Computed values

orthorhombic MnAs2 (No. 58), (1 1 0)-oriented surface | r²SCAN | surface energy γ 0.99 J/m²
orthorhombic SrCoAl2 (No. 63) | r²SCAN | mass density 3.98 g/cm3 | E_compound − E_competing phases 162 meV/atom | cohesion energy 3.66 eV per atom | Fermi-level density of states 0.49 per eV per atom
Li3SbAs2O9 (P-3) | G₀W₀@r2SCAN | calculated G0W0 band gap 6.18 eV
monoclinic Sc3Hf2Ni2Cu3Sn5 (No. 5) | r²SCAN | calculated lowest direct bandgap 0.53 eV
tetragonal Sc2Ni2In (No. 141) | r²SCAN | calculated bandgap 0.00 eV
rhombohedral Bi2Te3 (R-3m) | r2SCAN+D4 | bulk elastic modulus 26 GPa [observed: bulk modulus = 32.5 GPa (alpha, rhombohedral tetradymite)]
β-ZrSi, (0 1 0)-oriented surface | r²SCAN | r²SCAN adsorption energy E_ads of molecularly adsorbed CH4 -0.24 eV
cubic Zr3N4 (No. 214) | r²SCAN | atomic volume 13.6 Å³ per atom [observed: Zr3N4 (I-43d): volume = 10.94 Å³/atom (diffraction)]
monoclinic Fe5RhB2O12 (No. 11) | r2SCAN+U | calculated bandgap 1.39 eV
cubic MnTi3N4 (No. 221) | r²SCAN | atomic volume 9.4 Å³ per atom
orthorhombic MgAl2O4 (No. 51) | r²SCAN | magnetic moment 0.00 μB/atom
TiV2C3 (C2/m), (10-1) surface | r²SCAN | surface energy γ 1.48 J/m²
orthorhombic Y2Nb3Ge4 (No. 62) | r²SCAN | magnetic moment 0.00 μB/atom
rhombohedral CdHfO3 (No. 148) | HSE06+D3 | atomic volume 12.9 Å³ per atom
MnGe (P63/mmc), (10-10) surface, slab: large | r²SCAN | ΔE_H* (r2SCAN) -0.18 eV | E_ads of CO (r2SCAN) -0.92 eV | E_ads(H) − E_ads(CO) (r²SCAN) 0.75 eV
orthorhombic K2PtTe2 (No. 71), antimony incorporated on the tellurium sublattice (SbTe) | the study of a defect (r2SCAN, against HSE06's band edges, with one trapped carrier's self-interaction removed) | mid-gap defect formation energy in the most favourable chemical-potential limit 0.98 eV